MgAlInSnO6 in R3 was studied in HSE06, where its lattice parameter along the a axis equals 5.172 Å, its unit-cell parameter c equals 14.10 Å, its density equals 5.807 g/cc and its ⟨dNN⟩ equals 1.976 Å.
ordered HgSe0.75Te0.25 in R3m was studied in r2SCAN, where its lattice parameter along the a axis equals 4.449 Å, its unit-cell parameter c equals 43.58 Å, its density equals 7.780 g/cc, its ⟨dNN⟩ equals 2.697 Å, its shortest Hg–neighbor distance in the first coordination shell equals 2.662 Å and its maximum first-shell bond length around mercury equals 2.840 Å.
Within PBE, Zr2Mn3Ga in P63/mmc is found to have a lattice parameter along the a axis of 4.978 Å and a unit-cell parameter c of 8.310 Å.
FePt6Ni in P4/mmm (ε_biax = -2% in the (001) plane) was studied in PBEsol, where its lattice parameter along the a axis equals 3.763 Å, its unit-cell parameter c equals 7.831 Å, its density equals 19.24 g/cc, its ⟨dNN⟩ equals 2.661 Å, its shortest Fe–neighbor distance in the first coordination shell equals 2.661 Å and its maximum first-shell bond length around iron equals 2.713 Å.
Experimentally, Kr (solid, Fm-3m) at ambient pressure has a density of 2823 kg/m³ (solid at melting point). Within HSE06+D3, Kr in Im-3m (at 4 GPa) is found to have a lattice parameter along the a axis of 4.076 Å, a density of 4.110 g/cc, a ⟨dNN⟩ of 3.530 Å, a shortest Kr–neighbor distance in the first coordination shell of 3.530 Å, a maximum first-shell bond length around krypton of 3.530 Å and a volume strain εV of -39.05 %.
Experiment gives unstrained MoB2 (P6/mmm) a = 3.039, c = 3.055 Å (diffraction). Experiment gives unstrained MoB2 (hexagonal, P6/mmm) a density of 7.78 g/cm³ (theoretical density). alpha-MoB2 in P6/mmm (+1% uniaxial deformation along [1-100]) was studied in r2SCAN, where its lattice parameter along the a axis equals 3.040 Å, its unit-cell parameter c equals 3.304 Å, its density equals 7.421 g/cc, its ⟨dNN⟩ equals 1.966 Å, its shortest B–neighbor distance in the first coordination shell equals 1.747 Å and its maximum first-shell bond length around boron equals 1.757 Å.
ScCoZn in Imma was studied in r2SCAN, where its lattice parameter along the a axis equals 5.011 Å, its lattice constant b equals 5.168 Å, its unit-cell parameter c equals 6.770 Å, its density equals 6.413 g/cc, its ⟨dNN⟩ equals 2.571 Å and its shortest Co–neighbor distance in the first coordination shell equals 2.470 Å.
In the lab, AgCNS (C2/c) shows a = 8.774, b = 7.972, c = 8.182 Å (X-ray diffraction, on the paper's own axes). In the lab, unstrained AgCNS (C2/c) shows a density of 3.746 g/cm³. Within r2SCAN, monoclinic AgCNS (ε_biax = -1.5% in the (100) plane) is found to have a lattice parameter along the a axis of 8.887 Å, a lattice constant b of 7.972 Å, a unit-cell parameter c of 8.020 Å, a density of 3.891 g/cc, a ⟨dNN⟩ of 1.527 Å and a shortest Ag–neighbor distance in the first coordination shell of 2.128 Å.
Within HSE06, Sr2Ca2Sb2S in I4/mmm is found to have a lattice parameter along the a axis of 5.190 Å, a unit-cell parameter c of 17.16 Å, a density of 3.815 g/cc and a ⟨dNN⟩ of 2.922 Å.
Within r2SCAN, NaLaNiCuAs2 in P-6m2 (ε_biax = +0.8% in the (0001) plane) is found to have a lattice parameter along the a axis of 4.129 Å, a unit-cell parameter c of 16.66 Å, a density of 5.859 g/cc, a ⟨dNN⟩ of 2.616 Å, a shortest La–neighbor distance in the first coordination shell of 3.043 Å and a maximum first-shell bond length around lanthanum of 3.278 Å.
Na2MnF6 in P-31m (spin-polarized, FM) was studied in r2SCAN, where its lattice parameter along the a axis equals 5.296 Å, its unit-cell parameter c equals 4.537 Å, its density equals 3.238 g/cc and its ⟨dNN⟩ equals 1.917 Å.
Within r2SCAN+D3(BJ), MoSeTe in Pm (ε_biax = -0.5% in the (001) plane) is found to have a lattice parameter along the a axis of 6.045 Å, a lattice constant b of 3.374 Å, a unit-cell parameter c of 13.65 Å, a density of 7.218 g/cc, a ⟨dNN⟩ of 2.622 Å and a shortest Mo–neighbor distance in the first coordination shell of 2.518 Å.
PdHF6 in C2/m (ε_biax = -1.5% in the (001) plane) was studied in r2SCAN+D3(BJ), where its lattice parameter along the a axis equals 4.872 Å, its lattice constant b equals 8.070 Å, its unit-cell parameter c equals 5.134 Å, its density equals 4.094 g/cc, its ⟨dNN⟩ equals 1.595 Å and its shortest Pd–neighbor distance in the first coordination shell equals 1.865 Å.
Mo3PtB4 in Pmmm was studied in r2SCAN, where its lattice parameter along the a axis equals 3.068 Å, its lattice constant b equals 3.192 Å, its unit-cell parameter c equals 8.510 Å, its density equals 10.48 g/cc, its ⟨dNN⟩ equals 2.069 Å and its shortest Pt–neighbor distance in the first coordination shell equals 2.374 Å.
IrCoRhAl4 in Amm2 (ε_biax = -1% in the (001) plane) was studied in r2SCAN, where its lattice parameter along the a axis equals 4.105 Å, its lattice constant b equals 5.639 Å, its unit-cell parameter c equals 8.408 Å, its density equals 7.883 g/cc, its ⟨dNN⟩ equals 2.498 Å and its shortest Al–neighbor distance in the first coordination shell equals 2.469 Å.
Within HSE06, Cd2HfTiO6 in R3 (-1.5% uniaxial strain along [0001]) is found to have a lattice parameter along the a axis of 5.393 Å, a unit-cell parameter c of 14.75 Å, a density of 7.338 g/cc, a ⟨dNN⟩ of 2.013 Å, a shortest Hf–neighbor distance in the first coordination shell of 2.016 Å and a maximum first-shell bond length around hafnium of 2.140 Å.
Sb2S2Te in I4/mmm was studied in r2SCAN, where its lattice parameter along the a axis equals 4.504 Å, its unit-cell parameter c equals 12.65 Å, its density equals 5.630 g/cc and its ⟨dNN⟩ equals 2.856 Å.
Fe4CoPd2Ni in I4/mmm (ε_biax = -1.2% in the (001) plane) was studied in PBEsol, where its lattice parameter along the a axis equals 5.087 Å, its unit-cell parameter c equals 7.363 Å, its density equals 9.652 g/cc, its ⟨dNN⟩ equals 2.544 Å, its shortest Pd–neighbor distance in the first coordination shell equals 2.544 Å and its maximum first-shell bond length around palladium equals 2.574 Å.
Within PBEsol, Ti2Co4CuRh in P4/mmm (at 10 GPa) is found to have a lattice parameter along the a axis of 3.594 Å, a unit-cell parameter c of 13.87 Å, a density of 9.234 g/cc, a ⟨dNN⟩ of 2.478 Å, a shortest Cu–neighbor distance in the first coordination shell of 2.452 Å and a maximum first-shell bond length around copper of 2.541 Å.
CoCu5 in Cmmm (at 5 GPa) was studied in PBEsol, where its lattice parameter along the a axis equals 3.547 Å, its lattice constant b equals 10.48 Å, its unit-cell parameter c equals 3.509 Å, its density equals 9.587 g/cc, its ⟨dNN⟩ equals 2.470 Å and its average nearest-neighbor distance at the 12-coordinate Co site equals 2.483 Å.
Mn5Fe2Ni7 in P4/mmm (+1.2% biaxial strain in the (001) plane) was studied in PBEsol, where its lattice parameter along the a axis equals 2.959 Å, its unit-cell parameter c equals 18.73 Å, its density equals 8.075 g/cc, its ⟨dNN⟩ equals 2.477 Å, its shortest Fe–neighbor distance in the first coordination shell equals 2.421 Å and its maximum first-shell bond length around iron equals 2.959 Å.
Within r2SCAN, AgAuGa2Se4 in C2 is found to have a lattice parameter along the a axis of 8.424 Å, a lattice constant b of 11.12 Å, a unit-cell parameter c of 5.957 Å, a density of 6.396 g/cc and a ⟨dNN⟩ of 2.477 Å.
Within r2SCAN, Cu3In2Sb in P4/mmm is found to have a lattice parameter along the a axis of 3.040 Å, a unit-cell parameter c of 11.54 Å, a density of 8.438 g/cc and a ⟨dNN⟩ of 2.857 Å.
La2NP in P4/nmm (at 2 GPa) was studied in r2SCAN, where its lattice parameter along the a axis equals 4.592 Å, its unit-cell parameter c equals 8.957 Å, its density equals 5.677 g/cc and its ⟨dNN⟩ equals 2.516 Å.